r²SCAN with HSE06 band edges run on Ag2SO3 (P21/c), Cl on O's site, site 4e at 0.31 0.69 0.47 (remark: further charges may be stable) finished: zero-phonon line energy E_ZPL for capture of an electron by the defect with charge +1 = 2.00 eV, Franck–Condon relaxation energy on electron trapping by the +1 charge state = 1.06 eV, average phonon energy ⟨ħω⟩ for electron trapping at a defect of charge +1 = 54 meV, configuration-coordinate crossing-point barrier for electron capture by the +1 charge state = 0.21 eV, peak photon energy emitted if electron capture by the +1 charge state is radiative = 0.94 eV, emission linewidth at 300 K for electron capture by the +1 charge state = 0.64 eV
r²SCAN+rVV10 with HSE06 band edges run on monoclinic Ga₂Te₃ (Cc, no. 9), gallium-on-tellurium antisite defect, site 4a at 0.13 0.42 0.36 (remark: further charges may be stable) finished: zero-phonon line energy E_ZPL for capture of an electron by the defect with charge +1 = 0.71 eV, Franck–Condon relaxation energy on electron trapping by the +1 charge state = 0.35 eV, average phonon energy ⟨ħω⟩ for electron trapping at a defect of charge +1 = 12 meV, lower bound on the Huang–Rhys factor S for electron capture in charge state +1 = 29.0, configuration-coordinate crossing-point barrier for electron capture by the +1 charge state = 0.09 eV, peak photon energy emitted if electron capture by the +1 charge state is radiative = 0.36 eV
r²SCAN+rVV10 run on tetragonal BiLa₂N (P4/nmm, no. 129) finished: NN La–N separation = 2.27 Å, NN La–Bi separation = 3.41 Å
DFT-HSE06 run on 3C-SiC (F-43m), O on C's site next to a vacancy of Si finished: magnetic moment (q = +1) = 1 μB, magnetic moment (q = 0) = 2 μB, magnetic moment (q = -1) = 1 μB
DFT-r2SCAN run on orthorhombic ordered TiGe₀.₅Si₁.₅ (Pmmn, no. 59), Ga at infinite dilution (remark: it replaces Ge) finished: solution energy E_sol at solute saturation = -0.25 eV, misfit volume ΔV = -0.3 Å³ per solute atom
DFT-r2SCAN run on orthorhombic RuSiY (Pnma, no. 62), (101) facet, Y termination above YSi finished: tensile surface stress τ averaged over in-plane directions = 2.0 N/m
DFT-r2SCAN run on Sc₁.₂₅Ti₃.₇₅Ge₄ (Pnma, no. 62), random solid solution finished: formation energy = -0.7 eV atom⁻¹
r²SCAN+rVV10 run on monoclinic As₂BRb₃ (C2/c, no. 15), neutral rubidium-site vacancy, site 4e at 0 0.15 0.25, Rb-rich finished: unrelaxed defect formation energy = 2.52 eV
r²SCAN+U run on monoclinic Ni₄O₅Zn (C2/m, no. 12), (312̄) facet, Ni4O5Zn termination above Ni4O5Zn finished: depth of empty surface states below the conduction band minimum = 0.32 eV, tensile surface stress τ averaged over in-plane directions = 3.7 N/m
r²SCAN+U run on CuCrO2 (P63/mmc) finished: atomic volume = 11 Å3/atom [experiment: volume = 10.92 Å³/atom (diffraction)]
DFT-HSE06 run on cubic ordered Ga₀.₂₅Al₀.₇₅P (P4̄3m, no. 215), vanadium-for-gallium substitution finished: (1+/0) charge transition level above the VBM = 0.01 eV, (1+/0) charge transition level below the CBM = 2.30 eV, (0/1-) charge transition level above the VBM = 1.91 eV, (0/1-) charge transition level below the CBM = 0.40 eV
DFT-HSE06 run on rhombohedral AlCuP₂Se₆ (R3, no. 146), phosphorus-site vacancy finished: (2-/3-) charge transition level above the VBM = 2.17 eV, (2-/3-) charge transition level below the CBM = 0.09 eV
r²SCAN with HSE06 band edges run on monoclinic Bi₂MgO₄ (C2/m, no. 12), oxygen-site vacancy, site 4i at 0.38 0 0.55 (remark: further charges may be stable) finished: (2+/0) charge transition level above the VBM = 2.52 eV, (2+/0) charge transition level below the CBM = 0.71 eV
DFT-r2SCAN run on orthorhombic CdO₁₀Pb₆Te (C222₁, no. 20), (110) facet, Pb termination above a half-occupied layer of Pb₂O₂ and O, from the bulk band edges finished: IP = 5.2 eV
r²SCAN+rVV10 run on monoclinic MoTe₄V (Cm, no. 8) finished: magnetization M = 0.0 μB/atom
r²SCAN with HSE06 band edges run on monoclinic ordered MgSiAs₀.₅P₁.₅ (C2, no. 5), niobium-for-silicon substitution finished: zero-phonon line energy E_ZPL for capture of an electron by the defect with charge +1 = 0.97 eV, Franck–Condon relaxation energy on electron trapping by the +1 charge state = 0.14 eV, average phonon energy ⟨ħω⟩ for electron trapping at a defect of charge +1 = 37 meV, lower bound on the Huang–Rhys factor S for electron capture in charge state +1 = 3.7, configuration-coordinate crossing-point barrier for electron capture by the +1 charge state = 1.26 eV, peak photon energy emitted if electron capture by the +1 charge state is radiative = 0.83 eV